First-principles data

1. hexagonal MoP: DFT-r2SCAN cell volume per atom 14.4 Å³ per atom [experiment: volume = 14.35 Å³/atom (diffraction)]
2. CuAu2In (P4/mmm): HSEsol calculated band gap Eg 0.00 eV
3. Zr3Pd4As4 (I-42m), on the lattice of Zr3Pd4Sb4: DFT-HSE06 calculated minimum direct band gap 1.160 eV
4. CsLiI2 (P4/nmm): DFT-PBEsol cell volume per atom 39.8 Å³ per atom
5. CuAu2BiIn (P3m1): BEEF-vdW density of states within about 0.2 eV of the Fermi energy 0.383 states/eV per atom
6. TiMo2SnS8 (P2/m): HSE06+D3(BJ) density of states within about 0.4 eV of the Fermi energy 0.186 states/eV per atom, spin polarization near EF 76.58 %, largest local spin magnetic moment μ_spin 1.504 μB
7. HfRu2B2 (I4/mmm), at 8 GPa: DFT-r2SCAN (V − V0)/V0 -2.876 %
8. In2GaP3 (Cmc2_1): GFN1-xTB (tight binding) bulk elastic modulus 71 GPa
9. α-Si3N4 (P31c), +4.5% biaxial strain in the (11-20) plane, other dimensions held: HSE06+BSE refractive index at 589 nm including excitonic effects 2.142 [experiment: unstrained Si3N4 (α, P31c): refractive index = 2.1 (single crystal)]
10. MnIrCo4 (F-43m): DFT (LDA) magnetization M 1.83 μB per atom
11. NiB (I4_1/amd): DFT-PBEsol polycrystalline transverse sound velocity 3.949 km/s, Debye temperature (elastic) 662.2 K
12. Sc2AlN3 (P2_1/m): DFT-PBEsol cell volume per atom 10.3 Å³ per atom
13. Mo4SeTe7 (Cm): HSE12s calculated band gap Eg 1.04 eV
14. Ga5P3As2 (I-4m2): DFT-PBEsol lowest q = 0 optical phonon frequency ν_opt (minus sign if imaginary) 63.72 cm⁻¹, κl,avg (300 K) 33.09 W/m-K, lattice thermal conductivity perpendicular to the c axis at 300 K 37.50 W/m-K, isotopically pure lattice thermal conductivity κ_pure at 300 K, averaged over x, y and z 33.91 W/m-K
15. Na2AsPS4 (P1): DFT-HSE06 (remark: doubtful: it includes the strain energy of another functional's geometry) energy of mixing ΔE_mix (reference states: NaAsS2 and NaPS2, both in space group Cc) -0.593 meV atom⁻¹
16. TaW2MoSi8 (Cmmm): PBEsol+DMFT (remark: doubtful: differences from other cells or methods may come from unequal k-meshes, smearings or other settings) max. long-lived d moment (PM state) 0.044 μB, maximum short-time (τ = 0) d-shell moment 1.679 μB, quasiparticle mass enhancement 1.022
17. VSe2 (P6_3mc), on the lattice of VS2: rVV10 lowest q = 0 optical phonon frequency ν_opt (minus sign if imaginary) 43.13 cm⁻¹
18. MgSiO3 (C2/m): rigid-ion Morse (force field) bulk elastic modulus 145 GPa [experiment: MgSiO3 (perovskite, Pnma): bulk modulus = 254 GPa (K' fixed at 4, high-pressure X-ray diffraction)]
19. ZrAl2 (P6/mmm), -4.5% uniaxial strain along [1-100]: DFT-HSE06 cell volume per atom 17.7 Å³ per atom
20. Zr3PtRh2Zn3 (P-62m): DFT-r2SCAN lowest q = 0 optical phonon frequency ν_opt (minus sign if imaginary) 88.86 cm⁻¹
21. Y2SbO2 (I4/mmm): DFT-PBEsol ρ0λ along c 4072 10⁻¹⁶ Ω m²
22. SiSn (P-6m2), +0.8% biaxial strain in the (0001) plane: GFN1-xTB (tight binding) cell volume per atom 27.4 Å³ per atom
23. MgI2 (R-3m): rVV10 (remark: without LO-TO splitting) top zone-centre optical mode 248 cm⁻¹
24. NiAs-type BeTe: LDA (VWN) density of states within about 0.2 eV of the Fermi energy 0.162 states/eV per atom, ⟨vF⟩ 5.329 10⁵ m/s